Computed values

Compound & Symmetry & System & Functional & Remark & Highest Γ-point phonon frequency [cm-1] & experiment \\
\hline
AlBHfTi2 & P4/mmm, #123 & - & BEEF-vdW & without LO-TO splitting & 686 & - \\
Cu2IrPt & P4mm, #99 & - & PET-OMat-S (machine-learned potential) & without LO-TO splitting & 233 & - \\
Ir3VY2 & R-3m, #166 & - & PET-OMat-S (machine-learned potential) & without LO-TO splitting & 246 & - \\
CuIn5 & P4/mmm, #123 & with the lattice vectors of AuIn5 & r2SCAN & without LO-TO splitting & 107 & - \\
cubic antiperovskite Mg3NSb & - & at a pressure of 5 GPa & PBEsol & without LO-TO splitting & 505 & - \\
C40 CrSi2 & - & (0001)-plane biaxial strain: -1% & BLYP & without LO-TO splitting & 428 & CrSi2 (P6222): highest zone-centre phonon = 456 cm⁻¹ (the highest Raman-active mode, at 295 K, by Raman spectroscopy, on a single crystal) \\
CTa2Zr & Cmmm, #65 & (001)-plane biaxial strain: -1% & optPBE-vdW & without LO-TO splitting & 718 & - \\
Cr7Mo & I4/mmm, #139 & - & r2SCAN & without LO-TO splitting & 336 & - \\
KSe4TeTl & Cm, #8 & - & r2SCAN & without LO-TO splitting & 256 & - \\
LaScPt2Zn & I-4m2 & -1.5% biaxial strain in the (001) plane & PBEsol & without LO-TO splitting & 249 & - \\
Ta2Al & I4/mmm & - & MACE-MPA-0 (machine-learned potential) & without LO-TO splitting & 193 & - \\
Mo3Ta5 & Pmm2, #25 & - & PBEsol & without LO-TO splitting & 246 & - \\
C3V4 & C2/m, #12 & - & PET-MAD-S 1.6 (machine-learned potential) & without LO-TO splitting & 713 & - \\
PbBrI & R-3m & -1% biaxial strain in the (0001) plane & LDA & without LO-TO splitting & 144 & - \\
ZrAuLi2 & Pmm2 & - & PET-MAD-S 1.6 (machine-learned potential) & doubtful: it relaxed to a cell whose proportions differ from the given one's by over 8%; without LO-TO splitting & 380 & - \\
AlZr2 & P-62m, #189 & - & r2SCAN & without LO-TO splitting & 337 & - \\